DFT results

Ba6Ge2O (P21/c, no. 14)
functional: HSE06
computed band gap: 0.35 eV

zirconium tungstate (P21/m, no. 11)
functional: HSE06
computed band gap: 0.00 eV
observed: ZrW2O8 (P213): optical gap 4.0 eV (at an unstated temperature)

Gd3As5O12 (I-43m, no. 217)
functional: HSE06
computed band gap: 4.47 eV

AgMg3PdP3O12 (C2/c, no. 15), start: HSE06
functional: G0W0@HSE06 with spin-orbit coupling
computed band gap: 4.61 eV